Relaxed structures from a DFT study of As on O's site in PbZrO3 (Pbam)

They can include metastable forms and reference structures, such as a clean host or a free molecule. Learned potentials proposed many of the starting structures, and made any amorphous part.

A periodic cell (AsO47Pb16Zr16, charge +1), relaxed in r2SCAN with forces of up to 0.12 eV/Å left:
80
Lattice="-5.9157 0 8.2202 5.9157 0 8.2202 0 11.8259 0" pbc="T T T"
O -0.081 8.923 1.59
Zr -1.401 7.383 2.022
Zr 1.455 4.496 2.078
O 0.096 2.87 2.207
Zr 1.374 10.234 2.205
O 0.005 5.915 2.281
O -0.104 11.717 2.41
Pb -1.709 4.318 3.947
Pb 1.193 1.61 4.096
O 1.775 4.102 4.112
Pb 1.764 7.296 4.139
O -1.639 7.756 4.059
O 1.546 9.993 4.141
O -1.509 1.667 4.206
Pb -1.523 10.558 4.186
O -3.061 6 5.848
O -3.149 0.028 5.888
O -0.126 5.729 5.937
O 2.777 6.093 5.978
O -0.24 11.596 5.977
Zr 4.362 1.389 6.107
O 0.308 2.662 6.102
Zr 1.411 4.42 6.133
Zr -1.421 7.3 6.068
O 2.708 0.177 6.175
Zr 1.465 10.34 6.168
Zr -1.572 1.411 6.27
O 3.22 3.178 6.33
O 0.1 8.706 6.283
O -2.996 8.864 6.385
O -2.818 3.066 6.497
O 3.004 8.952 6.597
Pb 4.473 10.265 8.012
Pb 1.412 1.507 8.051
Pb 1.805 7.406 8.115
Pb -1.197 9.833 8.149
O 4.575 1.423 8.241
O -0.871 1.777 8.227
Pb -4.874 2.059 8.195
Pb -1.719 4.259 8.221
Pb 4.122 4.298 8.233
O 1.668 4.525 8.228
O -4.203 4.84 8.223
O 4.167 6.972 8.223
O -1.644 7.168 8.217
Pb -4.128 7.437 8.187
O 1.281 10.649 8.229
As -3.286 11.706 8.296
O -2.857 3.046 9.952
O 2.802 8.752 10.018
O -3.08 8.789 10.056
Zr -1.499 1.452 10.191
O 3.117 3.073 10.167
Zr 1.501 10.364 10.223
Zr 4.371 1.415 10.313
Zr 1.408 4.425 10.295
Zr -1.438 7.289 10.307
O -0.17 8.954 10.268
O -3.06 11.77 10.308
O 0.082 2.882 10.499
O 0.055 5.933 10.518
O -0.1 11.772 10.505
O 2.921 11.803 10.524
O -2.983 5.942 10.617
O 2.961 5.903 10.585
Pb -1.341 10.265 12.011
Pb 1.799 7.332 12.141
Pb 1.268 1.641 12.299
O -1.667 1.659 12.281
O 1.308 10.004 12.311
O 1.788 4.088 12.351
Pb -1.665 4.167 12.413
O -1.685 7.762 12.387
O 0.135 2.792 14.184
O -0.107 5.801 14.189
Zr 1.42 10.262 14.234
O -0.224 11.605 14.318
Zr 1.459 4.505 14.351
Zr -1.402 7.337 14.393
O -0.016 8.851 14.868

A periodic cell (AsO47Pb16Zr16, charge +3), relaxed in r2SCAN with forces of up to 0.10 eV/Å left:
80
Lattice="-5.9157 0 8.2202 5.9157 0 8.2202 0 11.8259 0" pbc="T T T"
O -0.106 8.917 1.574
O 0.177 2.787 2.038
Zr -1.406 7.361 2.027
Zr 1.44 4.474 2.093
Zr 1.34 10.206 2.228
O -0.008 5.897 2.268
O -0.109 11.706 2.385
Pb -1.741 4.285 3.977
Pb 1.157 1.581 4.131
O 1.731 4.091 4.102
Pb 1.751 7.273 4.11
O -1.644 7.75 4.081
O -1.404 1.754 4.16
O 1.426 9.927 4.162
Pb -1.434 10.496 4.21
O -0.059 5.819 5.95
O 2.842 6.041 5.89
O -0.15 11.694 5.858
O -3.068 11.796 5.896
Zr 4.358 1.4 6.131
O 0.319 2.695 6.124
Zr 1.42 4.442 6.14
O -3.043 5.976 6.074
Zr -1.444 7.288 6.077
O 2.748 0.157 6.201
Zr -1.54 1.429 6.219
Zr 1.484 10.367 6.181
O 3.24 3.185 6.291
O -2.763 3.071 6.412
O -3.09 8.841 6.442
O -0.065 8.869 6.396
O 2.966 8.929 6.567
Pb 4.487 10.247 7.996
Pb 1.385 1.589 8.082
Pb -4.16 7.495 8.139
O 4.628 1.482 8.244
O -0.901 1.791 8.213
Pb -4.905 2.001 8.201
Pb -1.724 4.187 8.189
O -4.429 4.348 8.218
Pb 4.159 4.339 8.225
O 1.681 4.525 8.22
O 4.136 6.985 8.222
O -1.58 7.356 8.221
Pb 1.791 7.412 8.167
Pb -1.181 9.783 8.16
O 1.171 10.628 8.226
As -3.199 11.71 8.337
O -2.78 3.066 10.03
O -3.147 8.777 10.032
O 2.729 8.713 10.068
O -0.248 9.026 10.147
Zr -1.44 1.506 10.231
O 3.16 3.108 10.198
Zr 1.501 10.398 10.215
O -3.048 11.765 10.235
Zr 4.361 1.412 10.305
Zr 1.432 4.449 10.285
Zr -1.454 7.279 10.296
O 0.176 2.847 10.424
O 2.901 0.003 10.522
O -2.989 5.93 10.52
O 0.086 5.98 10.486
O -0.071 11.797 10.545
O 2.96 5.911 10.584
Pb -1.317 10.264 12.009
Pb 1.768 7.369 12.091
Pb 1.233 1.63 12.287
O -1.479 1.689 12.321
O 1.198 9.959 12.283
O 1.742 4.101 12.357
Pb -1.741 4.236 12.429
O -1.648 7.781 12.356
O -0.112 5.81 14.212
Zr 1.411 10.278 14.199
Zr 1.439 4.511 14.336
O 0.215 2.736 14.405
Zr -1.415 7.344 14.384
O -0.199 11.6 14.391
O -0.014 8.85 14.907

A periodic cell (AsO47Pb16Zr16, atomic moments summing to 0.7 μB), relaxed in r2SCAN with forces of up to 0.24 eV/Å left:
80
Lattice="-5.9157 0 8.2202 5.9157 0 8.2202 0 11.8259 0" pbc="T T T"
O -0.075 8.976 1.771
O 0.14 2.872 1.94
Zr -1.398 7.419 2.034
Zr 1.436 4.516 2.105
O -0.032 5.898 2.244
Zr 1.534 10.289 2.383
O -0.049 11.789 2.607
Pb -1.75 4.418 3.932
Pb 1.155 1.494 4.147
O -1.348 1.921 4.13
O 1.644 4.137 4.129
O -1.64 7.664 4.09
Pb 1.813 7.286 4.244
Pb -1.285 10.415 4.208
O 1.318 9.814 4.29
O -2.906 11.765 5.501
O -0.019 11.8 5.788
O -2.924 5.865 5.862
O 2.969 5.896 5.888
O 0.054 5.938 6.035
O 2.955 11.817 5.987
Zr -1.594 1.415 6.134
Zr 4.38 1.454 6.145
Zr -1.414 7.351 6.147
Zr 1.392 4.406 6.176
Zr 1.557 10.344 6.248
O 3.137 3.094 6.315
O -3.118 8.754 6.33
O 0.107 2.82 6.404
O 2.797 8.71 6.447
O -2.892 2.969 6.511
O -0.159 8.951 6.466
O -1.244 1.097 8.22
O 4.669 1.28 8.221
Pb 1.118 1.517 8.213
Pb -4.706 2.045 8.221
Pb -1.809 4.345 8.214
Pb 4.146 4.381 8.216
O -4.232 4.731 8.219
O 1.765 4.663 8.219
O 4.202 6.995 8.22
O -1.788 7.108 8.219
Pb 1.771 7.37 8.23
Pb -4.144 7.534 8.221
Pb -1.254 10.148 8.223
Pb 4.901 10.386 8.222
O 1.154 10.758 8.219
As -4.199 11.242 8.215
O -2.886 2.976 9.93
O 0.12 2.806 10.04
O 2.812 8.726 9.983
O -0.142 8.933 9.955
O 3.149 3.107 10.127
O -3.107 8.767 10.102
Zr 1.555 10.343 10.193
Zr -1.593 1.417 10.301
Zr 4.378 1.451 10.294
Zr 1.391 4.407 10.261
Zr -1.415 7.353 10.295
O 2.941 0.004 10.449
O 0.038 5.921 10.406
O 2.953 5.909 10.547
O -2.933 5.875 10.579
O -0.03 11.79 10.652
O -2.915 11.777 10.94
O 1.31 9.807 12.148
Pb 1.811 7.28 12.215
Pb -1.299 10.428 12.245
Pb 1.152 1.493 12.279
O -1.344 1.918 12.31
O 1.645 4.135 12.309
O -1.636 7.666 12.35
Pb -1.752 4.422 12.493
O -0.046 11.789 13.833
Zr 1.534 10.286 14.053
O -0.019 5.907 14.191
Zr 1.436 4.511 14.332
Zr -1.397 7.418 14.408
O 0.132 2.877 14.505
O -0.078 8.978 14.67

A periodic cell (AsO47Pb16Zr16, charge +2, atomic moments summing to 0.7 μB), relaxed in r2SCAN with forces of up to 0.22 eV/Å left:
80
Lattice="-5.9157 0 8.2202 5.9157 0 8.2202 0 11.8259 0" pbc="T T T"
O -0.08 8.913 1.567
Zr -1.403 7.381 2.027
O 0.125 2.846 2.118
Zr 1.437 4.498 2.087
Zr 1.369 10.22 2.207
O -0.004 5.916 2.301
O -0.098 11.713 2.356
Pb -1.719 4.321 3.955
Pb 1.184 1.615 4.106
O 1.763 4.094 4.109
Pb 1.764 7.301 4.119
O -1.642 7.767 4.074
O 1.487 9.972 4.144
O -1.442 1.689 4.184
Pb -1.475 10.556 4.195
O -0.1 5.76 5.934
O -3.051 5.991 5.931
O -0.193 11.635 5.943
O -3.095 11.811 5.9
O 2.798 6.082 5.952
Zr 4.361 1.398 6.119
O 0.319 2.672 6.109
Zr 1.419 4.433 6.135
Zr -1.421 7.293 6.075
O 2.725 0.178 6.181
Zr -1.551 1.427 6.243
Zr 1.49 10.355 6.169
O 3.229 3.188 6.309
O 0.046 8.771 6.344
O -3.045 8.843 6.422
O -2.795 3.063 6.454
O 2.995 8.945 6.584
Pb 4.479 10.238 8.016
Pb 1.418 1.538 8.052
Pb 1.808 7.41 8.123
O 4.577 1.464 8.239
O -0.878 1.806 8.221
Pb -4.876 2.042 8.197
Pb -1.733 4.196 8.212
Pb 4.136 4.313 8.227
O 1.668 4.527 8.224
O -4.364 4.571 8.217
O 4.164 6.973 8.226
O -1.596 7.247 8.219
Pb -4.128 7.497 8.171
Pb -1.143 9.779 8.154
O 1.245 10.64 8.23
As -3.226 11.693 8.302
O -2.823 3.052 9.996
O -3.11 8.777 10.031
O 2.795 8.75 10.031
Zr -1.471 1.476 10.208
O 3.131 3.092 10.183
O -0.194 8.985 10.215
Zr 1.52 10.378 10.224
Zr 4.363 1.421 10.307
Zr 1.417 4.438 10.289
Zr -1.438 7.282 10.301
O -3.037 11.754 10.259
O 0.123 2.87 10.476
O 0.068 5.951 10.512
O -0.079 11.786 10.521
O 2.912 11.822 10.538
O -2.988 5.939 10.56
O 2.961 5.912 10.597
Pb -1.316 10.27 12.01
Pb 1.792 7.341 12.148
Pb 1.263 1.638 12.291
O -1.581 1.671 12.297
O 1.772 4.088 12.349
O 1.251 9.982 12.3
Pb -1.697 4.185 12.409
O -1.675 7.77 12.37
O -0.107 5.819 14.168
Zr 1.417 10.265 14.222
O 0.169 2.779 14.304
Zr 1.441 4.512 14.337
Zr -1.407 7.347 14.39
O -0.2 11.615 14.368
O -0.008 8.848 14.896

A periodic cell (AsO47Pb16Zr16, charge +5), relaxed in r2SCAN with forces of up to 0.23 eV/Å left:
80
Lattice="-5.9157 0 8.2202 5.9157 0 8.2202 0 11.8259 0" pbc="T T T"
O -0.073 8.881 1.613
O 0.01 11.727 1.626
O 0.21 2.767 2.003
Zr -1.43 7.371 2.028
Zr 1.468 4.522 2.078
O -0.151 5.775 2.207
Zr 1.309 10.235 2.233
Pb 1.394 1.746 3.784
Pb -1.634 4.414 3.832
O -1.116 1.514 4.052
O 1.382 4.063 4.138
O -1.595 7.756 4.107
O 1.145 10.218 4.158
Pb 1.741 7.305 4.349
Pb -1.391 10.138 4.493
O 2.94 5.888 5.758
Zr -1.413 1.472 6.03
O 0.062 5.942 6.044
O -3.042 5.987 5.986
O -2.983 0.017 6.058
O 3.142 3.092 6.137
Zr -1.445 7.255 6.129
Zr 4.357 1.409 6.17
O -2.819 3.03 6.168
Zr 1.402 4.384 6.202
O 2.743 8.662 6.218
O -0.235 9.007 6.215
Zr 1.549 10.367 6.197
O 2.973 11.783 6.306
O 0.031 0.018 6.392
O -3.094 8.928 6.451
O 0.022 2.889 6.654
Pb -1.742 4.133 8.13
Pb -4.159 7.562 8.144
O -1.817 1.215 8.218
Pb 1.266 1.33 8.195
O 4.54 1.771 8.216
Pb -4.968 1.913 8.199
Pb 4.176 4.344 8.212
O -4.323 4.363 8.216
O 1.846 4.677 8.221
O 4.078 7.094 8.221
O -1.575 7.372 8.22
Pb 1.74 7.457 8.221
Pb -1.078 9.853 8.208
O 1.327 10.1 8.225
Pb 4.559 10.412 8.205
As -3.059 11.802 8.35
O 0.046 2.907 9.806
O 0.026 0.026 10.049
O -3.114 8.907 9.999
Zr 1.414 4.417 10.242
O 2.718 8.652 10.239
O -0.241 9.008 10.23
O -2.988 11.819 10.198
O 2.981 11.776 10.173
Zr 4.368 1.402 10.257
O -2.845 2.991 10.298
O 3.155 3.096 10.307
Zr -1.466 7.262 10.297
Zr 1.538 10.378 10.251
Zr -1.35 1.555 10.401
O 0.082 5.983 10.422
O -3.008 5.946 10.595
O 2.94 5.889 10.677
Pb -1.364 10.13 11.952
Pb 1.71 7.337 12.076
O 1.419 4.085 12.306
O -1.575 7.781 12.344
O 1.121 10.219 12.301
O -1.136 1.476 12.377
Pb 1.41 1.732 12.631
Pb -1.665 4.462 12.582
O -0.157 5.793 14.24
Zr 1.386 10.344 14.225
Zr 1.448 4.531 14.34
O 0.212 2.761 14.42
Zr -1.409 7.41 14.424
O -0.007 11.745 14.815
O -0.021 8.9 14.856

A periodic cell (AsO47Pb16Zr16, charge +4, atomic moments summing to 0.7 μB), relaxed in r2SCAN with forces of up to 0.24 eV/Å left:
80
Lattice="-5.9157 0 8.2202 5.9157 0 8.2202 0 11.8259 0" pbc="T T T"
O -0.074 8.905 1.615
O 0.009 11.754 1.643
Zr -1.42 7.384 2.03
O 0.164 2.82 2.051
Zr 1.466 4.528 2.079
O -0.134 5.802 2.224
Zr 1.334 10.259 2.215
Pb 1.382 1.749 3.787
Pb -1.647 4.424 3.833
O -1.126 1.506 4.071
O 1.404 4.073 4.149
O -1.604 7.747 4.097
O 1.182 10.244 4.135
Pb 1.743 7.309 4.346
Pb -1.386 10.137 4.491
O 2.937 5.893 5.775
O -3.045 5.988 5.902
O -2.979 0.014 6.035
Zr -1.434 1.467 6.044
O 0.04 5.92 6.039
O 3.132 3.096 6.14
Zr -1.449 7.256 6.128
O -0.182 8.958 6.148
Zr 4.354 1.414 6.16
O -2.836 3.035 6.177
Zr 1.394 4.385 6.2
O 2.757 8.665 6.225
Zr 1.552 10.366 6.189
O 2.973 11.784 6.239
O -3.069 8.922 6.436
O 0.006 11.81 6.398
O 0.036 2.865 6.642
Pb -1.759 4.142 8.141
O -1.846 1.217 8.219
Pb 1.257 1.316 8.199
O 4.464 1.73 8.218
Pb -4.951 1.904 8.199
Pb 4.163 4.32 8.214
O -4.272 4.53 8.217
O 1.844 4.659 8.221
O 4.081 7.106 8.221
O -1.643 7.227 8.221
Pb -4.142 7.549 8.153
Pb 1.754 7.483 8.222
Pb -1.048 9.821 8.209
O 1.433 10.139 8.228
Pb 4.555 10.439 8.204
As -3.059 11.743 8.338
O 0.054 2.88 9.82
O -3.093 8.898 10.002
O 0.005 11.818 10.042
Zr 1.404 4.415 10.242
O 2.735 8.654 10.237
O -2.978 11.807 10.226
O 2.983 11.776 10.246
Zr 4.365 1.408 10.268
O -2.859 3.001 10.284
O 3.144 3.1 10.304
Zr -1.466 7.263 10.3
O -0.192 8.96 10.293
Zr 1.543 10.376 10.264
Zr -1.383 1.534 10.386
O 0.056 5.954 10.426
O -3.011 5.949 10.65
O 2.938 5.893 10.656
Pb -1.359 10.135 11.961
Pb 1.713 7.334 12.083
O 1.442 4.095 12.294
O 1.142 10.24 12.324
O -1.159 1.452 12.357
O -1.592 7.769 12.353
Pb 1.391 1.735 12.624
Pb -1.672 4.464 12.585
O -0.143 5.813 14.223
Zr 1.403 10.354 14.246
Zr 1.447 4.533 14.34
O 0.162 2.809 14.361
Zr -1.401 7.42 14.422
O -0.005 11.769 14.802
O -0.026 8.921 14.855

A periodic cell (AsO47Pb16Zr16, charge -1), relaxed in r2SCAN with forces of up to 0.17 eV/Å left:
80
Lattice="-5.9157 0 8.2202 5.9157 0 8.2202 0 11.8259 0" pbc="T T T"
O -0.036 3.047 1.665
O 0.041 8.776 1.669
Zr 1.393 4.438 2.073
Zr -1.395 7.39 2.076
O -0.006 5.909 2.226
As -0.005 0.005 2.462
O -1.74 2.019 4.115
O 1.608 4.114 4.09
Pb -1.79 4.51 4.063
Pb 1.802 7.306 4.089
O -1.612 7.705 4.093
O 1.721 9.815 4.117
Pb 1.459 1.49 4.408
Pb -1.451 10.319 4.417
O 0.006 0.004 5.755
O -2.959 5.926 5.818
O 2.976 5.88 5.81
O 0.016 5.924 5.927
O 2.89 0.044 5.966
O -2.875 11.764 5.966
Zr -1.566 1.53 6.11
Zr 1.565 10.289 6.115
Zr 4.403 1.47 6.198
Zr 1.404 4.457 6.175
Zr -1.404 7.356 6.18
Zr -4.399 10.354 6.201
O 0.157 2.801 6.266
O 3.09 3.093 6.304
O -3.095 8.72 6.303
O -0.174 9.037 6.274
O -2.815 3.092 6.521
O 2.795 8.704 6.496
Pb 4.274 4.405 8.097
Pb -4.278 7.431 8.114
O -1.155 1.096 8.195
Pb 1.217 1.43 8.168
O 4.422 1.379 8.22
O -4.164 4.825 8.221
O 1.644 4.798 8.199
O -1.639 7.019 8.202
O 4.168 7.003 8.221
O -4.426 10.446 8.221
Pb -1.214 10.382 8.182
O 1.158 10.727 8.195
Pb -1.841 4.397 8.322
Pb 1.836 7.416 8.333
Pb -4.765 1.515 8.506
Pb 4.764 10.312 8.512
O -3.008 2.823 9.929
O 3.019 9.012 9.928
O 3.172 3.478 10.029
O -3.145 8.376 10.018
O 0.168 2.794 10.091
O -0.14 9.005 10.078
O 2.644 0.308 10.327
Zr -1.517 1.431 10.268
Zr 4.088 1.727 10.265
Zr 1.372 4.484 10.263
Zr -1.369 7.338 10.265
Zr -4.096 10.102 10.274
Zr 1.518 10.389 10.272
O -2.659 11.531 10.339
O -0.012 5.896 10.538
O -2.819 5.707 10.579
O 2.799 6.14 10.566
O -0.005 11.815 10.7
Pb 1.155 1.468 12.315
O -1.43 1.776 12.305
O 1.668 4.117 12.326
O -1.658 7.707 12.327
O 1.437 10.039 12.307
Pb -1.157 10.369 12.331
Pb -1.777 4.453 12.43
Pb 1.777 7.374 12.445
O 0.001 11.822 14.094
O 0.004 5.912 14.252
Zr 1.429 4.408 14.385
Zr -1.423 7.416 14.386
O 0.086 2.897 14.556
O -0.086 8.927 14.557

A periodic cell (AsO47Pb16Zr16, charge +1), relaxed in r2SCAN with forces of up to 0.14 eV/Å left:
80
Lattice="-5.9157 0 8.2202 5.9157 0 8.2202 0 11.8259 0" pbc="T T T"
O 0.03 2.909 1.868
O -0.294 9.12 1.917
As 1.236 1.304 2.139
Zr 1.486 4.428 2.083
Zr -1.413 7.349 2.057
O 0.091 5.962 2.195
O -1.485 1.676 4.06
O 1.673 4.056 4.143
O -1.635 7.77 4.11
O 1.235 10.132 4.082
Pb -1.799 4.395 4.163
Pb 1.756 7.265 4.174
Pb -1.192 10.174 4.225
Pb 1.533 1.559 4.79
O -2.909 5.862 5.769
O 2.986 5.892 5.807
O 0.018 0.032 6.006
O 0.062 5.975 5.961
Zr -1.545 1.419 6.079
Zr -4.416 10.252 6.139
O 3.086 11.627 6.113
O -2.913 11.686 6.096
Zr 4.38 1.451 6.228
Zr 1.436 4.475 6.207
Zr -1.44 7.338 6.182
Zr 1.517 10.3 6.168
O -2.84 3.054 6.331
O -3.214 8.625 6.334
O -0.289 9.051 6.294
O 0.06 2.918 6.369
O 2.708 8.665 6.373
O 3.081 3.054 6.558
Pb -4.507 1.315 7.629
Pb -1.677 4.321 8.13
O 4.72 1.071 8.233
O -1.378 1.28 8.246
Pb 4.19 4.371 8.187
O -4.121 4.747 8.225
O 1.739 4.845 8.238
O -1.785 7.018 8.218
O 4.144 7.103 8.228
Pb -4.208 7.262 8.163
Pb 1.743 7.44 8.244
Pb -1.244 10.335 8.237
Pb 4.602 10.328 8.152
O -4.758 10.598 8.21
O 1.165 10.55 8.216
Pb 1.05 1.43 8.378
O 3.046 3.039 9.946
O -3.165 8.648 10.006
O 0.162 2.811 10.137
O -2.516 3.408 10.118
O 2.725 8.676 10.085
O -0.247 9.017 10.071
Zr 4.259 1.516 10.242
Zr -4.369 10.153 10.229
Zr -1.73 1.471 10.288
Zr 1.406 4.455 10.276
Zr -1.436 7.361 10.289
Zr 1.515 10.309 10.272
O 2.99 11.751 10.32
O -2.852 11.543 10.45
O -0.001 0.083 10.485
O -0.023 5.897 10.452
O 3.007 5.873 10.654
O -3.001 5.969 10.74
Pb 1.063 1.461 12.164
Pb -1.724 4.416 12.222
O -1.479 1.757 12.338
O 1.636 4.096 12.318
Pb 1.8 7.35 12.319
O -1.623 7.777 12.333
O 1.295 10.026 12.311
Pb -1.222 10.31 12.328
O 0.055 0.068 14.052
O 0.108 6.03 14.301
Zr 1.402 4.431 14.363
Zr -1.433 7.37 14.369
O 0.004 2.963 14.554
O -0.278 9.068 14.556

A periodic cell (AsO47Pb16Zr16, charge +3), relaxed in r2SCAN with forces of up to 0.13 eV/Å left:
80
Lattice="-5.9157 0 8.2202 5.9157 0 8.2202 0 11.8259 0" pbc="T T T"
O 0.18 2.739 1.867
O -0.17 9.07 1.864
Zr 1.39 4.426 2.019
Zr -1.393 7.4 2.02
O -0.018 5.896 2.182
As 0.002 0.016 3.881
O -1.39 1.539 4.058
Pb 2.027 1.806 4.057
O 1.583 4.21 4.097
Pb -1.756 4.639 4.123
Pb 1.761 7.197 4.138
O -1.585 7.613 4.098
Pb -2.016 10.021 4.052
O 1.405 10.271 4.062
O -0.002 11.819 5.689
O -2.974 5.913 5.77
O 2.98 5.906 5.771
O 0.004 5.918 5.959
O -2.986 11.822 6.096
O 2.995 11.822 6.092
Zr -1.583 1.526 6.159
Zr 4.444 1.464 6.237
Zr 1.403 4.433 6.174
Zr -1.404 7.394 6.175
Zr 1.584 10.299 6.155
Zr -4.441 10.365 6.241
O 0.137 2.844 6.4
O -2.797 3.097 6.362
O 3.111 3.06 6.422
O 2.785 8.716 6.36
O -3.122 8.757 6.42
O -0.138 8.979 6.405
Pb 1.252 1.541 8.114
Pb 4.172 4.523 8.105
Pb -4.17 7.306 8.116
Pb -1.252 10.285 8.113
O -1.158 1.088 8.151
Pb -4.596 1.525 8.241
Pb -1.733 4.407 8.23
O -4.137 4.755 8.206
O 1.779 4.862 8.196
O -1.781 6.97 8.198
O 4.133 7.071 8.207
Pb 1.726 7.421 8.234
Pb 4.599 10.299 8.244
O 1.158 10.736 8.151
O 4.812 1.044 8.285
O -4.816 10.78 8.288
O 0.151 2.85 9.946
O 3.068 3.092 9.932
O -3.061 8.745 9.935
O -0.144 8.969 9.953
O -2.802 3.057 10.105
O 2.812 8.78 10.115
Zr -1.452 1.446 10.193
Zr 4.265 1.614 10.203
Zr -4.268 10.215 10.213
Zr 1.452 10.381 10.192
O -3.046 0.091 10.336
Zr 1.403 4.442 10.254
Zr -1.407 7.388 10.255
O 3.041 11.743 10.336
O -0.007 5.909 10.424
O -2.971 5.915 10.639
O 2.957 5.918 10.645
O -0.001 11.825 10.594
O -1.271 1.766 12.328
O 1.568 4.098 12.299
Pb -1.723 4.544 12.264
Pb 1.719 7.285 12.276
O -1.578 7.726 12.301
O 1.288 10.066 12.33
Pb 1.148 1.449 12.378
Pb -1.146 10.376 12.386
O 0.005 0.004 14.037
Zr 1.413 4.417 14.345
O 0.004 5.918 14.275
Zr -1.414 7.408 14.348
O 0.187 2.806 14.631
O -0.199 9.032 14.62

A periodic cell (AsO47Pb16Zr16, atomic moments summing to 0.7 μB), relaxed in r2SCAN with forces of up to 0.19 eV/Å left:
80
Lattice="-5.9157 0 8.2202 5.9157 0 8.2202 0 11.8259 0" pbc="T T T"
O -0.443 3.464 1.929
O -0.224 9.133 1.881
Zr 1.352 4.386 2.069
Zr -1.376 7.39 2.056
O 0.273 6.19 2.214
As 0.567 0.602 2.469
Pb -1.08 10.457 3.935
Pb 1.743 7.291 4.012
O -1.879 1.905 4.108
O 1.641 4.095 4.106
Pb -1.693 4.479 4.122
O -1.619 7.664 4.082
O 1.478 9.892 4.088
Pb 1.549 1.624 4.755
O -0.006 0.021 5.804
O -2.977 5.918 5.848
O 2.998 5.869 5.814
O 0.008 5.934 5.899
O -3.004 0.009 6.104
O 2.926 0 6.085
Zr -1.566 1.465 6.111
Zr -1.399 7.402 6.149
Zr -4.364 10.288 6.138
Zr 1.532 10.277 6.139
O 0.095 2.868 6.245
Zr 1.394 4.516 6.222
Zr 4.416 1.447 6.259
O 3.025 3.01 6.344
O -3.106 8.713 6.311
O -0.098 8.948 6.346
O -2.874 3.034 6.534
O 2.862 8.772 6.476
Pb -4.562 1.363 7.979
Pb -4.179 7.257 8.105
O -1.294 1.158 8.208
O -4.242 4.776 8.238
O 1.631 4.891 8.211
O -1.706 7.068 8.204
O 4.193 7.072 8.227
Pb 1.76 7.473 8.234
Pb -1.224 10.348 8.192
Pb 4.728 10.306 8.176
O -4.624 10.569 8.237
O 1.185 10.606 8.214
O 4.679 1.225 8.279
Pb -1.816 4.252 8.323
Pb 4.155 4.442 8.272
Pb 1.116 1.432 8.403
O 2.747 2.98 9.752
O -3.006 2.888 9.951
O -0.085 2.99 10.047
O -3.216 8.407 10.087
O 2.752 8.691 10.072
O -0.284 9.115 10.137
Zr -4.183 10.128 10.226
Zr -1.595 1.39 10.301
Zr 4.139 1.663 10.287
Zr 1.356 4.452 10.29
Zr -1.392 7.319 10.251
Zr 1.553 10.358 10.261
O -2.478 11.324 10.29
O 3.084 11.723 10.352
O 0.235 0.242 10.451
O 0.181 6.087 10.496
O -2.785 5.728 10.626
O 3.116 5.774 10.554
Pb -1.197 10.204 12.25
O -1.476 1.647 12.334
O 1.659 4.072 12.309
Pb 1.846 7.355 12.316
O -1.599 7.766 12.325
O 1.297 10.099 12.311
Pb 1.164 1.451 12.407
Pb -1.817 4.416 12.402
O 0.059 0.05 14.229
O 0.04 5.947 14.226
Zr 1.432 4.432 14.358
Zr -1.414 7.377 14.367
O 0.094 2.877 14.504
O -0.145 8.985 14.616

A periodic cell (AsO47Pb16Zr16, charge +2, atomic moments summing to 0.7 μB), relaxed in r2SCAN with forces of up to 0.16 eV/Å left:
80
Lattice="-5.9157 0 8.2202 5.9157 0 8.2202 0 11.8259 0" pbc="T T T"
O 0.146 2.807 1.917
O -0.329 9.142 1.913
As 1.29 1.258 2.137
Zr 1.492 4.47 2.073
Zr -1.424 7.356 2.051
O 0.065 5.949 2.185
O -1.45 1.639 4.068
O 1.669 4.084 4.131
Pb -1.807 4.444 4.121
O -1.637 7.769 4.104
O 1.221 10.13 4.074
Pb 1.774 7.289 4.171
Pb -1.194 10.16 4.211
Pb 1.444 1.573 4.848
O -2.897 5.849 5.778
O 2.993 5.878 5.834
O 0.057 5.985 5.949
O 0.011 0.033 6.025
Zr -1.559 1.422 6.087
O 2.961 11.77 6.054
Zr 4.391 1.44 6.231
Zr 1.411 4.494 6.186
Zr -1.442 7.356 6.181
Zr 1.507 10.298 6.169
O -2.965 11.745 6.181
O 0.07 2.897 6.348
O -3.187 8.654 6.342
O -0.271 9.055 6.268
O -2.885 3.001 6.393
O 3.033 3.002 6.43
O 2.733 8.688 6.371
Pb -4.522 1.334 7.588
Pb -1.701 4.322 8.138
Pb 4.149 4.406 8.136
Pb -4.217 7.29 8.134
O -4.117 4.777 8.223
O 1.763 4.815 8.229
O -1.774 7.027 8.219
O 4.124 7.075 8.23
Pb 1.74 7.446 8.225
Pb 4.63 10.321 8.169
Pb -1.258 10.368 8.242
O 1.172 10.523 8.223
O -4.773 10.587 8.237
O 4.706 1.096 8.251
O -1.33 1.26 8.256
Pb 1.064 1.417 8.398
O 3.084 3.07 9.989
O -3.191 8.603 10.031
O 0.168 2.814 10.149
O -2.54 3.379 10.103
O 2.695 8.648 10.1
O -0.294 9.066 10.148
Zr -4.366 10.126 10.23
Zr -1.71 1.47 10.289
Zr 4.256 1.523 10.252
Zr 1.405 4.454 10.276
Zr -1.435 7.347 10.276
Zr 1.534 10.324 10.271
O 3.01 11.745 10.321
O 0.021 5.933 10.441
O -2.799 11.488 10.399
O 0.029 0.084 10.476
O 3.011 5.872 10.67
O -2.978 5.95 10.741
Pb 1.059 1.486 12.169
Pb -1.22 10.269 12.191
O -1.431 1.725 12.332
O 1.641 4.093 12.32
Pb -1.756 4.384 12.261
Pb 1.791 7.369 12.28
O -1.632 7.774 12.336
O 1.302 10.05 12.32
O 0.087 0.097 14.149
O 0.088 6.009 14.313
Zr 1.406 4.449 14.358
Zr -1.428 7.38 14.365
Zr 1.482 10.249 14.365
O 0.029 2.946 14.563
O -0.235 9.032 14.605
